Calculated properties

PtS2 in P-3m1 by HSE06+D3 → volume 17.1 Å³/atom [expt.: volume = 18.26 Å³/atom (diffraction)]
In3Se2 in R-3m, No. 166 by r²SCAN+rVV10 → magnetic moment 0.00 μB/atom
FeO16Sn3Ti4 in Cmmm, No. 65 by r²SCAN+U → bulk modulus K 210 GPa
Y2MoN4 in Pnma, (112) surface by r2SCAN → E_surf 1.50 J m-2
TaPd2 in Immm by r2SCAN → shear modulus of elasticity 78 GPa, modulus of elasticity 209 GPa
Ba4IrO6 in R-3c, No. 167 by r2SCAN → ρ 7.25 g/cc, E_compound − E_competing phases -9 meV per atom, cohesive energy 5.32 eV/atom
Li4Ca3Si2N6 in C2/m by r2SCAN → magnetic moment 0.00 μB/atom
CuNa2NdSi5Sr3Zn4 in R3m, No. 160 by r²SCAN+rVV10 (remark: 4f moments left out) → magnetic moment 0.00 μB/atom
Al2Mg3Ni3(10-11) slab in R-3m, No. 166, without spin polarization by r2SCAN → E_surf 1.52 J m-2
Al2Fe3O12Si3 garnet by r2SCAN → volume 9.5 Å³/atom [expt.: volume = 9.54 Å³/atom (100 K, diffraction)]
Ga2GeNi3 in P-3m1, No. 164 by r2SCAN → magnetic moment 0.00 μB/atom
Cu9O10(100) slab in P-1, No. 2 by r²SCAN+U+rVV10 → workfunction 6.72 eV
AlRu4Si2Ti in P4/mmm, No. 123 by r²SCAN, from the Fermi surface → mean intraband plasma frequency 4.10 eV
Ir2Ni5Zn in P4/mmm, No. 123 by r2SCAN → shear modulus of elasticity 94 GPa, modulus of elasticity 247 GPa
Zn16Sn8O31Se in Cm by r²SCANh → calculated band gap 1.84 eV
As4Sc5Se(010) slab in Immm, No. 71 by PET-MAD → non-dissociative H2 adsorption energy for structures optimised and evaluated with a machine-learning interatomic potential -0.21 eV